{"compound": "CaY2Se2S2", "space_group": "P2/m", "method": "r2SCAN+rVV10", "formation energy [eV/atom]": -2.31}
{"compound": "Ca2MgMn2O8·2H2O", "space_group": "P-1", "method": "r2SCAN+U", "formation energy [eV/atom]": -1.97}
{"compound": "ScAu", "space_group": "Cmcm", "experiment": "ScAu (Pm-3m): formation enthalpy -152 kJ/mol", "method": "r2SCAN meta-GGA", "formation energy [eV/atom]": -0.86}
{"compound": "La2Pt9Al16", "space_group": "Immm", "method": "r2SCAN meta-GGA", "formation energy [eV/atom]": -1.08}
{"compound": "LiRaLaTeO6", "space_group": "F-43m", "method": "r2SCAN meta-GGA", "formation energy [eV/atom]": -2.42}
{"compound": "FeCo2Ge2", "space_group": "Pmma", "method": "r2SCAN meta-GGA", "formation energy [eV/atom]": -0.05}
{"compound": "La6AlTe2", "space_group": "P-62m", "method": "r2SCAN+rVV10", "formation energy [eV/atom]": -0.91}
{"compound": "LaZn2Ga", "space_group": "P6_3/mmc", "method": "r2SCAN meta-GGA", "formation energy [eV/atom]": -0.46}
{"compound": "LaAu3Zn2", "space_group": "Cmcm", "method": "r2SCAN meta-GGA", "formation energy [eV/atom]": -0.59}
{"compound": "WNi3Pd2", "space_group": "Cmmm", "method": "r2SCAN meta-GGA", "formation energy [eV/atom]": 0.01}
{"compound": "TmCo4B", "space_group": "P6/mmm", "method": "r2SCAN meta-GGA", "formation energy [eV/atom]": -0.26}
{"compound": "CoSiC4O4F3", "space_group": "Cmce", "method": "r2SCAN+U+rVV10", "formation energy [eV/atom]": -1.37}
{"compound": "CaYIn4", "space_group": "Pmmm", "method": "r2SCAN meta-GGA", "formation energy [eV/atom]": -0.51}
{"compound": "Cr2Ru5", "space_group": "C2/c", "method": "r2SCAN meta-GGA", "formation energy [eV/atom]": 0.07}
{"compound": "La2AlSi3", "space_group": "Imm2", "method": "r2SCAN meta-GGA", "formation energy [eV/atom]": -0.72}
{"compound": "Gd3RhAu2In3", "space_group": "P-62m", "method": "r2SCAN meta-GGA", "formation energy [eV/atom]": -0.83}
{"compound": "ScZr2Au", "space_group": "P4mm", "method": "r2SCAN meta-GGA", "formation energy [eV/atom]": -0.36}
{"compound": "LaRuIn", "space_group": "Pnma", "method": "r2SCAN meta-GGA", "formation energy [eV/atom]": -0.42}
{"compound": "FrLiCu2Cl4", "space_group": "I222", "method": "r2SCAN+rVV10", "formation energy [eV/atom]": -1.38}
{"compound": "Na2TiPoO6", "space_group": "R3", "method": "r2SCAN meta-GGA", "formation energy [eV/atom]": -1.91}
{"compound": "Rb2YPuTe4", "space_group": "P2/m", "method": "r2SCAN+rVV10", "formation energy [eV/atom]": -1.56}
{"compound": "Cs2SrCrCl6", "space_group": "I4/mmm", "method": "r2SCAN+U+rVV10", "formation energy [eV/atom]": -2.20}
{"compound": "Sc2PS", "space_group": "R-3m", "method": "r2SCAN meta-GGA", "formation energy [eV/atom]": -1.97}
{"compound": "Ca2SnO4 (dicalcium stannate)", "space_group": "Cmce", "method": "r2SCAN meta-GGA", "formation energy [eV/atom]": -2.65}